CaBiO2Cl (Cmcm)
functional: G0W0 with spin-orbit coupling
calculated VBM–CBM gap: 5.08 eV

Cu2ScInO4 (R-3m)
functional: HSE06 hybrid DFT
calculated VBM–CBM gap: 2.14 eV

NaBH4 (P42/nmc)
functional: HSE06 hybrid DFT
calculated VBM–CBM gap: 7.62 eV

KBBr4 (Pnna)
functional: HSE06 hybrid DFT
calculated VBM–CBM gap: 5.26 eV

BaSiN2 (Cmce)
functional: HSE06 hybrid DFT
calculated VBM–CBM gap: 4.12 eV
experiment: band gap 4.1 eV (powder, diffuse reflectance)

Ca3BiBr3 (Pm-3m)
functional: DD-r²SCANH with spin-orbit coupling
calculated VBM–CBM gap: 2.55 eV

Cs2LiYBr6 (CLYB) (Fm-3m)
functional: HSE06 hybrid DFT
calculated VBM–CBM gap: 5.28 eV
experiment: band gap 5.7 eV

ScIn(PO4)2 (I-4m2)
functional: HSE06 hybrid DFT
calculated VBM–CBM gap: 5.95 eV

KGe3P3 (Pmc2_1)
functional: r²SCAN+rVV10
calculated VBM–CBM gap: 1.34 eV

TlBH4 (thallium borohydride) (Cmcm)
functional: r2SCAN meta-GGA
calculated VBM–CBM gap: 3.72 eV

Tl2Zr(BO3)2 (R-3m)
functional: HSE06 hybrid DFT
calculated VBM–CBM gap: 4.81 eV

Ba2AcTaO6 (R3)
functional: HSE06 hybrid DFT
calculated VBM–CBM gap: 5.46 eV

Fe4AlB4 (Immm)
functional: r2SCAN meta-GGA
calculated VBM–CBM gap: 0.00 eV

RaBaZnN2 (C2/m)
functional: HSE06 hybrid DFT
calculated VBM–CBM gap: 1.91 eV

CuSeCN (copper selenocyanate) (P6_3mc)
functional: HSE06 hybrid DFT
calculated VBM–CBM gap: 3.12 eV

Zr10Au3Al3 (Fmm2)
functional: DFT-LDA
calculated VBM–CBM gap: 0.00 eV

Cs2Hg3Se4 (C222)
functional: HSE06 hybrid DFT
calculated VBM–CBM gap: 1.22 eV
experiment: Cs2Hg3Se4 (Ibam): band gap 2.6 eV

InGa2AsP2 (Imm2)
functional: HSE06 hybrid DFT
calculated VBM–CBM gap: 1.52 eV

Ag2Nb3TeS6 (Amm2)
functional: r2SCAN meta-GGA
calculated VBM–CBM gap: 0.00 eV

Cs2HgCl4 (cesium tetrachloromercurate) (P2_1/c)
functional: HSE06 hybrid DFT
calculated VBM–CBM gap: 4.35 eV

Th2Te4O11Cl2 (P-1)
functional: r²SCAN+rVV10
calculated VBM–CBM gap: 3.54 eV

LuInF6 (R-3)
functional: r2SCAN meta-GGA
calculated VBM–CBM gap: 5.69 eV

In2GaAsSe3 (P3m1)
functional: HSE06+D3
calculated VBM–CBM gap: 1.35 eV

BaMn2P2 (I4/mmm)
functional: HSE06 hybrid DFT
calculated VBM–CBM gap: 0.98 eV

CaZnAsH (P3m1)
functional: DD-r²SCANH with spin-orbit coupling
calculated VBM–CBM gap: 2.04 eV

hexagonal barium titanium selenide
functional: HSE06 hybrid DFT
calculated VBM–CBM gap: 0.00 eV
experiment: band gap 0.2 eV (polarised FTIR transmission)

MoO2F2 (R3)
functional: DD-r²SCANH with spin-orbit coupling
calculated VBM–CBM gap: 6.71 eV

Rb2Pd3PtO6 (R-3m)
functional: HSE06 hybrid DFT
calculated VBM–CBM gap: 2.70 eV

NdPt2B2C (I4/mmm)
functional: r²SCAN+rVV10
remark: 4f levels left out
calculated VBM–CBM gap: 0.00 eV

K2ZnGeSe4 (I-4)
functional: DD-r²SCANH with spin-orbit coupling
calculated VBM–CBM gap: 3.22 eV

ScMgZr2 (P4/mmm)
functional: r2SCAN meta-GGA
calculated VBM–CBM gap: 0.00 eV

BaPoO3 (Imma)
functional: HSE06 hybrid DFT
calculated VBM–CBM gap: 0.35 eV